compound & symmetry & case & experiment & theory & average volume per atom [Å³ per atom] \\
\hline
B2 VRu & Pm-3m, cubic & - & volume 13.37 Å³/atom (diffraction) & LDA & 12.9 \\
Rb3ClBr2 & Immm, orthorhombic & - & - & r2SCAN+D3(BJ) & 38.7 \\
CaCsSCl & R3m, rhombohedral & - & - & r2SCAN+rVV10+SOC & 30.3 \\
rhombohedral BaTiO3 & - & +2% (10-10) biaxial strain & unstrained BaTiO3 (R3m): volume 12.83 Å³/atom (diffraction) & mBEEF & 13.6 \\